DFT results

| crystal | symmetry | method | remark | estimated energy of Ce³⁺'s lowest 4f-5d absorption [eV] |
|---|---|---|---|---|
| CaSrLi$_3$PN$_4$ | P2$_1$ | PBEsol ΔSCF, scaled to measurement | - | 1.83 |
| Ca$_{10}$CO$_{27}$P$_6$ | P1 | r2SCAN+U ΔSCF, scaled to measurement | - | 3.70 |
| N-wollastonite (YSiO$_2$N) | C2/c | PBEsol ΔSCF, scaled to measurement | - | 3.45 |
| Gd$_2$LiSiB$_3$O$_{10}$ | P2$_1$ | PBEsol ΔSCF, scaled to measurement | - | 3.41 |
| ScMg$_2$Sr$_2$LiN$_4$ | P2$_1$/m | r2SCAN+U ΔSCF, scaled to measurement | - | 1.76 |
| CaLiNaI$_4$ | P2/m | PBEsol ΔSCF, scaled to measurement | - | 3.32 |
| CaFr$_2$At$_4$ | I4/mmm | PBEsol ΔSCF, scaled to measurement | - | 3.19 |
| CaB$_2$O$_6$H$_4$ | C2/c | PBEsol ΔSCF, scaled to measurement | - | 3.68 |
| La$_{12}$OCl$_{34}$ | Pm | r2SCAN+U ΔSCF, scaled to measurement | - | 3.52 |
| AlLaBa$_2$O$_5$ | I4/mcm | r2SCAN+U ΔSCF, scaled to measurement | in a strongly distorted host | 3.74 |
| Na2Ba4Ca3MgB6N12 | C2/m | r2SCAN+U ΔSCF, scaled to measurement | - | 2.03 |
| perovskite CaCsH$_3$ | Pm-3m | r2SCAN+U ΔSCF, scaled to measurement | - | 2.39 |
| GdKSiO$_4$ | Pnma | PBEsol ΔSCF, scaled to measurement | - | 3.58 |
| CaCs$_2$H$_2$F$_2$ | I4/mmm | PBEsol ΔSCF, scaled to measurement | - | 3.31 |
| YLiH$_4$ | I4$_1$/a | r2SCAN+U ΔSCF, scaled to measurement | in a strongly distorted host | 2.43 |
| KBa2O(AsO4) | I4/mcm | r2SCAN+U ΔSCF, scaled to measurement | in a strongly distorted host | 2.77 |